At the PBE0 level, the barium strontium cadmium phosphide BaSrCdP2 (space group Cmc21, No. 36) shows a calculated smallest direct gap of 2.223 eV, a shear modulus (Hill average) of 28.84 GPa, a Young's modulus (Hill average) of 71.29 GPa, a Poisson's ratio (Hill average) of 0.236, a longitudinal speed of sound in a polycrystal of 4.239 km/s and a transverse speed of sound in a polycrystal of 2.492 km/s. At the HISS level, intermetallic LaCuGa3 (space group Fmm2, No. 42) shows a calculated band gap of 0.00 eV. When LaCuGa3 (I4mm) is measured, the band gap is 0 eV (a metal, no gap).